Simulation summary

cubic spinel CdCr2O4 / DFT-HSE06 / V/N: 11.3 Å³ per atom; vs expt.: volume 11.34 Å³/atom (diffraction)
AlOCl in No. 59 / r²SCAN+D4 / E_f: -2.68 eV per atom; vs expt.: formation enthalpy -794.8 kJ/mol (powder, 298 K, solution calorimetry)
cubic SiP2O7 in No. 205 / PBE+D3 / highest zone-center phonon frequency with LO-TO splitting: 1319 cm^-1
NbI5 in P-1, on the r2SCAN+rVV10 structure / B3LYP (remark: it relaxed far from the starting structure) / calculated direct gap Eg^dir: 1.79 eV
CsInCl3 in No. 87 / optB86b-vdW / V/N: 31.5 Å³ per atom
NaBa4Sb3O12 in No. 229 / PBE0 / ion-clamped dielectric constant: 3.78
BaMnO3 in No. 186 / HSE06+D3 / calculated direct gap Eg^dir: 4.01 eV
GdPt2 in No. 227 / revPBE+D3 / E_f: -1.09 eV per atom; vs expt.: formation enthalpy -299.9 kJ/mol, or -1.036 eV/atom (powder, direct synthesis calorimetry)